Fe6BSi2 (P-62m) by MACE-MPA-0 (machine-learned potential) => bulk elastic modulus 188 GPa
tetragonal As2 Mg1 (I4122, tetragonal) by DFT (PBEsol) => bulk elastic modulus 41 GPa
orthorhombic Ni2 O4 Pd1 (Cmmm, orthorhombic) by hybrid DFT (HSE06) (remark: not the ground state) => bulk elastic modulus 145 GPa
triclinic As2 Cl2 Se1 Te1 (P-1, triclinic) by r²SCAN+D3(BJ) => bulk elastic modulus 18 GPa
monoclinic Ca1 Se4 Sn1 Sr2 (P2/m, monoclinic) by DFT (PBEsol) => bulk elastic modulus 49 GPa
orthorhombic Au2 In1 Y2 (Cmmm, orthorhombic) by DFT (PBEsol) => bulk elastic modulus 79 GPa
tetragonal K4 Se1 Te1 (P4/mmm, tetragonal) by PET-OMAD-S (machine-learned potential) => bulk elastic modulus 15 GPa
tetragonal Cu1 Ga1 W4 (I422, tetragonal) by DFT (PBEsol) => bulk elastic modulus 268 GPa
tetragonal Mo4 Nb3 Ta1 (P4/mmm, tetragonal) by hybrid DFT (HSE06) => bulk elastic modulus 241 GPa
V6CrMo3 (Amm2) by PET-OMat-S (machine-learned potential) => bulk elastic modulus 204 GPa
rhombohedral Fe1 Li1 O6 Sn1 Zr1 (R3, rhombohedral) by MACE-MPA-0 (machine-learned potential) (remark: not the ground state) => bulk elastic modulus 128 GPa
tetragonal Na1 Rb1 Se1 (P4/nmm, tetragonal) by GAM => bulk elastic modulus 18 GPa
orthorhombic indium(II) selenide (InSe) (Pnnm, orthorhombic) by DFT (PBEsol) (remark: doubtful: it relaxed to a cell whose proportions differ from the given one's by over 8%) => bulk elastic modulus 34 GPa [measured: InSe (R3m): bulk modulus 34.6 GPa (the Reuss average, a lower bound, from the elastic constants)]
hexagonal Bi1 Na1 Zn1 (P63mc, hexagonal) by DFT (PBEsol) => bulk elastic modulus 39 GPa
monoclinic K3 S1 Se3 Ta1 (Cm, monoclinic) by DFT (PBEsol) => bulk elastic modulus 19 GPa
Ir2CoCuAl4 (C222) by PET-OMat-S (machine-learned potential) => bulk elastic modulus 173 GPa
orthorhombic Ge2 Pd3 Pt1 Si2 (Amm2, orthorhombic) by DFT (PBEsol) => bulk elastic modulus 164 GPa
tetragonal Cu2 Mn1 Ni1 (I4/mmm, tetragonal) by DFT (PBEsol) => bulk elastic modulus 171 GPa
cubic Ca6 Mg2 O1 (Fm-3m, cubic) by DFT-LDA => bulk elastic modulus 33 GPa
rhombohedral Ag1 Al4 La1 S8 (R3m, rhombohedral) by PET-OMat-S (machine-learned potential) => bulk elastic modulus 66 GPa
monoclinic Cd1 I4 Li2 (C2/m, monoclinic) by LC-ωPBE => bulk elastic modulus 16 GPa
monoclinic Ge2 Sc2 Se7 (C2/m, monoclinic) by MACE-MPA-0 (machine-learned potential) => bulk elastic modulus 39 GPa
monoclinic P4 W1 (C2/m, monoclinic) by PET-OMat-S (machine-learned potential) => bulk elastic modulus 135 GPa
Cd2Hg2SeS3 (C2) by MACE-MPA-0+D3(BJ) (machine-learned potential) => bulk elastic modulus 53 GPa